[DFT (PBE)] AsGa2N (#115), +0.75% shear, axes [001] and [110]: energy relative to the unstrained cell = 0.195 meV/atom, shear stress = 0.493 GPa
[DFT (PBEsol)] Ge3N4 (P31c): volume = 12.5 Å³ per atom
[MACE-MPA-0 (machine-learned potential)] Ir3O8Ru (#148), +2% biaxial strain parallel to (11-20): volume = 10.4 Å³ per atom
[DFT (r2SCAN)] Ca2CdGeO5 (Pmm2): computed smallest direct gap = 2.229 eV
[DFT (PBEsol)] cubic calcium titanate: volume = 11.3 Å³ per atom [experimental value: CaTiO3 (Pnma): volume 11.17 Å³/atom (diffraction)]
[DFT (PBEsol)] CoFe2Ni8Pt (#38), [001] axis strained uniaxially by -3.6%: density of states within about 0.4 eV of the Fermi level = 1.070 states/eV per atom, spin polarisation near the Fermi level = -48.97 %, largest spin moment on one atom = 2.754 μB, energy relative to the unstrained cell = 14.30 meV/atom, uniaxial stress, positive in tension = -12.18 GPa
[HSE06@PBE] h-BN (P63/mmc), +0.8% uniaxial strain along [11-20]: computed smallest direct gap = 4.780 eV [experimental value: BN (hexagonal (h-BN), P63/mmc): smallest direct gap 6.45 eV (film, doped, 300 K, photocurrent excitation spectroscopy)]
[DFT (PBE)] ordered Sn0.5Ge0.5Se, sheet, uniaxial strain of +2% parallel to the shortest primitive vector, no Poisson relaxation (remark: without LO-TO splitting): highest zone-center phonon frequency = 221 cm⁻¹
[DFT (PBE)] ordered Sn0.5Si0.5O2 (#5), -3% biaxial strain parallel to (001): energy relative to the unstrained cell = 5.929 meV/atom, mean in-plane stress, positive in tension = -1.451 GPa
[RPBE] CoInNi (#194): density of states within about 0.2 eV of the Fermi level = 1.361 states/eV per atom, spin polarisation near the Fermi level = -59.89 %, largest spin moment on one atom = 1.204 μB
[DFT (PBEsol)] MgGeN2 (magnesium germanium nitride) (#156), -1% biaxial strain parallel to (0001): computed smallest direct gap = 0.287 eV [experimental value: MgGeN2 (Pna21): band gap 4.28 eV (film, optical transmittance)]
[MS2] α-gallium nitride: volume = 11.2 Å³ per atom [experimental value: volume 11.52 Å³/atom (diffraction)]
[MACE-MPA-0 (machine-learned potential)] LaMg2NbO6 (#12): formation energy = -2.89 eV per atom
[PBE+D3(BJ)] ordered W0.5Mo0.5S0.25Se1.75 (#8), +1.5% biaxial strain parallel to (100): longest distance from W to its first shell of neighbours = 2.552 Å, strain normal to the (100) plane = -0.572 %
[DFT (PBEsol)] SiSn (R3m): volume = 26.8 Å³ per atom
[DFT (PBE)] S6Sn2Zr, sheet, both in-plane lattice constants changed by +1%: electron affinity = 5.78 eV
[PBE+U] Ba2CuF9Mn (#4): volume = 15.6 Å³ per atom
[DFT (PBE)] Bi2Te3 (bismuth telluride), sheet: computed band gap = 0.94 eV
[rigid-ion Morse (force field)] Ba2O6SnZr (#123), [110] axis strained uniaxially by -2%: volume = 14.3 Å³ per atom
[PBE+D3(BJ)] Li2NbPS6 (#146), [1-100] axis strained uniaxially by -1%: lattice constant a = 6.099 Å, lattice constant c = 17.92 Å, density = 2.830 g/cm³, mean distance to the nearest neighbour = 2.171 Å, shortest distance from Li to its first shell of neighbours = 2.389 Å, longest distance from Li to its first shell of neighbours = 2.430 Å
[DFT (PBE)] Al3CuS3Te2 (P-62m): density of states within about 0.2 eV of the Fermi level = 0.218 states/eV per atom
[DFT (PBE)] IrPtAl2 (P4/mmm), +3% biaxial strain in the (001) plane, other dimensions held: mean distance to the nearest neighbour = 2.688 Å, shortest distance from Al to its first shell of neighbours = 2.665 Å, longest distance from Al to its first shell of neighbours = 2.985 Å
[GFN1-xTB (tight binding)] beta-Si3N4 (P63/m), +1% uniaxial strain along [1-100]: volume = 11.4 Å³ per atom [experimental value: unstrained Si3N4 (P63/m): volume 10.39 Å³/atom (200 K, diffraction)]
[DFT (PBE)] In3O6Sc (#148): density = 6.228 g/cm³, mean distance to the nearest neighbour = 2.126 Å, lattice constant a = 5.526 Å, lattice constant c = 29.36 Å
[DFT (PBE)] thortveitite-type magnesium pyroarsenate, +1% biaxial strain parallel to (001): volume = 12.4 Å³ per atom [experimental value: unstrained Mg2As2O7 (C2/m): volume 11.77 Å³/atom (diffraction)]
[DFT-LDA] ZrSe2 (P-3m1), -2% uniaxial strain along [1-100]: volume = 23.6 Å³ per atom
[LDA+U] Ge2HfTiO6 (Amm2): mean electron effective mass = 0.52 electron masses
[DFT (PBEsol)] C2FMg2Mo (#187): density of states within about 0.2 eV of the Fermi level = 0.551 states/eV per atom
[PET-OMat-S (machine-learned potential)] 8H-zinc sulfide, +1.2% biaxial strain parallel to (0001): volume = 20.6 Å³ per atom [experimental value: unstrained ZnS (8-layer polytype, P63mc): volume 19.71 Å³/atom (diffraction)]
[DFT (r2SCAN)] PbS2Zn (#115): mean electron effective mass = 0.36 electron masses
[DFT (PBE)] B6P (boron subphosphide) (#166), under 1.5 GPa pressure: computed band gap = 2.50 eV [experimental value: B6P (R-3m) at ambient pressure: band gap 3.3 eV (300 K, indirect)]
[HSE06@PBE] monoclinic Ba2BiO6Ta: computed smallest direct gap = 3.749 eV [experimental value: Ba2BiO6Ta (R-3): band gap 3.2 eV (film, 40 nm, optical absorption)]